Calculated properties

* GaTa₂Cl₆ (C2/m), biaxial ε_∥ = -1.5%, (001) plane: r2SCAN+rVV10 average volume per atom 22.5 Å³/atom
* Al₅Ag₃IrRu (Cm): DFT (r2SCAN) average volume per atom 16.7 Å³/atom
* TiZrSe₂Te₂ (P3̄m1): r2SCAN+D3(BJ) average volume per atom 26.3 Å³/atom
* CoMg₂Ca (Cmcm): vdW-DF2 average volume per atom 22.1 Å³/atom
* xenon (Fm3̄m): PBEsol+D3 average volume per atom 53.8 Å³/atom
* Sn₂ZrHfSe₂Te₆ (Pm): rev-vdW-DF2 average volume per atom 30.4 Å³/atom
* Mn3Si (Pm-3n): DFT (r2SCAN) (remark: doubtful) average volume per atom 11.3 Å³/atom [experimental value: Mn3Si (Fm-3m): volume = 11.71 Å³/atom (diffraction)]
* ZnSc₂Sb₄ (P4̄m2), biaxial ε_∥ = -1.6%, (001) plane: DFT (r2SCAN) average volume per atom 24.1 Å³/atom
* Al₈Ga₂P₄Sb₅As (C2), biaxial ε_∥ = -1%, (001) plane: hybrid DFT (HSE06) average volume per atom 24.5 Å³/atom
* AuSbAs (P2₁3), under an applied pressure of 1 GPa: MS1 average volume per atom 22.0 Å³/atom
* NiPbC₂O₆ (R3̄m): DFT (PBEsol) average volume per atom 11.3 Å³/atom
* NiZn2In (P63/mmc): DFT (PBEsol) average volume per atom 15.3 Å³/atom
* Pb3ZnS4 (R-3m): hybrid DFT (HSE06) average volume per atom 23.8 Å³/atom
* NaCl-type uranium antimonide: HISS average volume per atom 33.4 Å³/atom [experimental value: volume = 29.45 Å³/atom (diffraction)]
* RhK₃O₄ (I4/mmm): DFT (PBEsol) average volume per atom 17.1 Å³/atom
* AlAsSiS (P3m1), biaxial ε_∥ = +0.5%, (0001) plane: PET-OMAD-S+D3(BJ) (machine-learned potential) (remark: doubtful: it relaxed to a cell whose proportions differ from the given one's by over 8%) average volume per atom 20.8 Å³/atom
* ZnSiBiSb (I2₁2₁2₁): vdW-DF3-opt2 average volume per atom 29.1 Å³/atom
* GaCdAg₂La₄ (R3̄m): DFT (PBEsol) average volume per atom 26.8 Å³/atom
* Ni₅USi₃ (P4/mmm): DFT (r2SCAN) (remark: doubtful) average volume per atom 13.0 Å³/atom
* Na₃ClBr₂ (P3̄m1): HSEsol+SOC average volume per atom 24.4 Å³/atom
* Ti₅Si (Cmmm), under an applied pressure of 5 GPa: N12 (remark: doubtful: it relaxed to a cell whose proportions differ from the given one's by over 8%) average volume per atom 15.0 Å³/atom
* AgNiCo₃Nb (R3m): MACE-MPA-0 (machine-learned potential) average volume per atom 12.8 Å³/atom
* Mg3ZnPb2S4Se2 (P1), +0.75% biaxial strain in the (001) plane: PET-OMat-S (machine-learned potential) average volume per atom 27.2 Å³/atom
* Zr₃Ba₄Se₁₀ (I4/mmm): MACE-MPA-0 (machine-learned potential) average volume per atom 30.5 Å³/atom